Task: estimate the r²SCAN result for La (lanthanum metal) in P-3m1, No. 164 (ISPIN = 1).
Answer: heat of formation 0.04 eV atom⁻¹

Q: What does r²SCAN give for Zr6Cu16Al7 in Fm-3m, No. 225?
A: The K0 is 143 GPa.

Task: estimate the r²SCAN result for NiCuSb2 in P-3m1.
Answer: mass density 8.31 g/cc, formation energy ΔEcp relative to the most competing phases 14 meV per atom, cohesive energy Ec 3.54 eV atom⁻¹ and N(EF) 0.35 per eV per atom

Task: estimate the r²SCAN result for Ta2Al in I4/mcm.
Answer: average surface energy γ_avg of the Wulff particle 2.45 J/m², area fraction of the dominant facet family in the Wulff shape 31 %, Wulff shape flatness 1, elongation of the Wulff polyhedron 1.01, Wulff crystal sphericity 0.97 and formation energy ΔEf for a 5 nm crystallite 0.116 eV atom⁻¹

Q: What does r²SCAN give for La32SbN31 in Pm-3m?
A: The total magnetic moment per atom is 0.00 Bohr magnetons per atom.

Task: estimate the r²SCAN result for Y6MnTe2 in P-62m, No. 189.
Answer: G-modulus 32 GPa and Young modulus 81 GPa

Task: estimate the r²SCAN result for Ta5W in C2/m, No. 12.
Answer: average energy of a set of vacancies 3.04 eV

Q: What does r2SCAN+U give for the (1-10) surface plane of Y16Mo15O48Te in P-1, No. 2?
A: The surface energy per unit area is 1.49 J/m².

Q: What does HSE06 give for AgCuCdSiTe4 in I-4, No. 82?
A: The atomic volume is 29.9 Å^3/atom.

Task: estimate the r²SCAN result for the (213) surface plane of Ag2ZnGeTe4 in I-4, No. 82 (remark: may be polar).
Answer: surface energy per unit area 0.37 J/m²

Q: What does r²SCAN give for BaAg4As2 in P42/mnm, No. 136?
A: The total magnetic moment per atom is 0.00 Bohr magnetons per atom.

Q: What does r2SCAN+rVV10 give for MgSbF5 in Cmcm, No. 63?
A: The atomic volume is 13.0 Å^3/atom.

Task: estimate the r2SCAN+U result for CaV3O8 in P21/m, No. 11.
Answer: G-modulus 48 GPa and Young modulus 120 GPa

Task: estimate the r2SCAN+U+rVV10 result for perovskite InCrO3.
Answer: computed minimum direct band gap 2.15 eV

Q: What does r2SCAN+rVV10 give for the (0001) surface plane of CrSiSe3 in R-3, No. 148?
A: The IP is 6.03 eV.

Q: What does r²SCAN give for LiEr3Ir2 in P-3m1, No. 164 (remark: 4f moments left out)?
A: The total magnetic moment per atom is 0.00 Bohr magnetons per atom.

Task: estimate the r2SCAN+U result for MgMnHf2O6 in R3, No. 146.
Answer: mass density 7.48 g/cc and formation energy ΔEcp relative to the most competing phases 45 meV per atom

Q: What does r²SCAN give for InTaO3 in C2/m, No. 12?
A: The electron effective mass m* is 0.65 m_0.

Task: estimate the r²SCAN result for LaNi2Rh3 in Cmmm, No. 65 (remark: the magnetic order is undecided).
Answer: total magnetic moment per atom 0.00 Bohr magnetons per atom

Task: estimate the r²SCAN result for the (10-10) surface of SrAg5 in P6/mmm.
Answer: surface energy per unit area 0.81 J/m²

Task: estimate the r2SCAN with independent particles and HSE06's gap, at 589 nm result for YAlSe3 in P21/c, No. 14 (gap: HSE06, wavelength: 589, thickness: 500).
Answer: refractive index n at 589 nm (below the direct band gap) 2.55 and Δn at 589 nm (for hν < direct Eg) 0.012

As measured, AgSbS2 (phase not stated) has a formation enthalpy of -103 kJ/mol, or -0.267 eV/atom (298 K, EMF).
Q: What does r²SCAN give for α-AgSbS2 in C2/c?
A: The heat of formation is -0.26 eV atom⁻¹.

Q: What does r²SCAN give for SmSnF7 in P21/c, No. 14 (remark: 4f levels left out)?
A: The computed bandgap energy is 6.24 eV.

Task: estimate the r²SCAN result for Sc3ReO in C2/m, No. 12.
Answer: surface energy for the energetically favored orientation and termination 1.29 J/m²

Experiment gives Ba2TiO4 (P21/c) a density of 5.3 g/cm³ (pycnometric).
Task: estimate the r²SCAN result for Ba2TiO4 (dibarium titanate) in I4/mmm, No. 139.
Answer: mass density 5.99 g/cc, formation energy ΔEcp relative to the most competing phases 17 meV per atom and cohesive energy Ec 6.13 eV atom⁻¹

Task: estimate the r2SCAN+rVV10, against HSE06's band edges result for antisite As on the Se sublattice (As_Se) in As4Se3 (tetraarsenic triselenide) in Pnma, No. 62.
Answer: donor ionization energy ΔED from the conduction band edge 1.85 eV, acceptor CTL w.r.t. VBM 1.10 eV and ionisation energy of the defect's deepest level with respect to the closer band edge 0.94 eV

Experiment gives La2NiO4 (P42/ncm) an ordered moment of 1.7 μB (for Ni, roughly).
Q: What does r²SCAN give for La2NiO4 in P42/ncm?
A: The maximum local moment m_max is 1.52 μB, the μ_0M_s is 0.00 T and the energetic preference for ferromagnetism over the lowest-lying alternative ordering is -185 meV per magnetic atom.

Task: estimate the r²SCAN result for Ni7Pd in Fm-3m, No. 225.
Answer: atomic volume 11.2 Å^3/atom

Task: estimate the r2SCAN+rVV10 result for Cs3Hg4 in Immm, No. 71.
Answer: K0 11 GPa

Task: estimate the HSE06 result for Nd2PdO4 in Cmce, No. 64 (remark: 4f levels left out).
Answer: computed minimum direct band gap 1.62 eV and computed band gap with SOC 1.52 eV

Q: What does G0W0 from r2SCAN give for BeAl2SiN4 in Pc, No. 7 (start: r²SCAN)?
A: The minimum direct G0W0 band gap (r2SCAN starting point) is 7.31 eV and the difference between the direct and fundamental band gaps (G0W0 from r2SCAN) is 0.02 eV.

Task: estimate the r²SCAN result for the (331) surface plane of Mn2VGa in Fm-3m, No. 225.
Answer: surface energy per unit area 1.91 J/m²